Calculated properties

Crystal, Symmetry, System, expt., Theory, Remark, Result
chalcopyrite magnesium germanium arsenide, -, "light: sun, lifetime: 1, gap: HSE06, bands: semilocal", -, "a photovoltaic cell's simulation (drift-diffusion, with HSE06's gap and AMSET on r2SCAN's bands)", -, solar cell efficiency 18.3 %; Voc under sunlight 0.81 V; Isc per watt of incident sunlight 286 mA/W; fill factor under solar illumination 79 %
Ba3SiO, Pnma, -, -, "diffusion Monte Carlo on cohesion (with LDA's fixed nodes, against r2SCAN)", -, ΔE_coh (DMC − DFT) -0.21 eV/atom
CsCl-type GaRu, -, -, volume = 13.64 Å³/atom (diffraction), r2SCAN+rVV10, -, volume 13.4 Å³ per atom
alpha-gallium(III) oxide, "R-3c, No. 167", "plane: (0 0 1), along: 1 0 0", -, DFT-r2SCAN, -, (001)[100] ideal shear strength 9.6 GPa; shear strain corresponding to the ideal shear strength 15 %
TiSbO2, "Pm, No. 6", -, -, r2SCAN+U+rVV10, -, net magnetic moment μ 0.00 Bohr magnetons per atom
MoLa2O6, "P-3, No. 147", -, -, "r2SCAN, Reuss's bound at 300 K", -, "BR (300 K, r2SCAN) 125.7 GPa"
Zr2MoO7, P21, -, -, r2SCAN+rVV10, -, calculated Eg (direct) 2.37 eV
MgSe, I41md, -, -, a fit to the RPA's screening (on r2SCAN's bands), -, inverse screening radius 1.04 Å⁻¹
CuCr2V, "P4mm, No. 99", -, -, DFT-r2SCAN, the magnetic order is undecided, largest atomic magnetic moment 2.76 μ_B; saturation magnetization 0.00 T; modulus of the electron spin polarization P(EF) 0.00 %
zincblende indium bismuthide, -, -, -, DFT-r2SCAN, -, crystallographic density Dx 6.96 g/cm³; E_hull (compound itself excluded from the hull) -86 meV atom⁻¹; density of states at the Fermi level 0.03 per eV per atom
CaB2O4 (calcium metaborate), "P63, No. 173", -, -, DFT-HSE06, -, calculated band gap Eg 7.84 eV
Mg2Ca3As2S2, "R-3m, No. 166", -, -, DFT-r2SCAN, -, net magnetic moment μ 0.00 Bohr magnetons per atom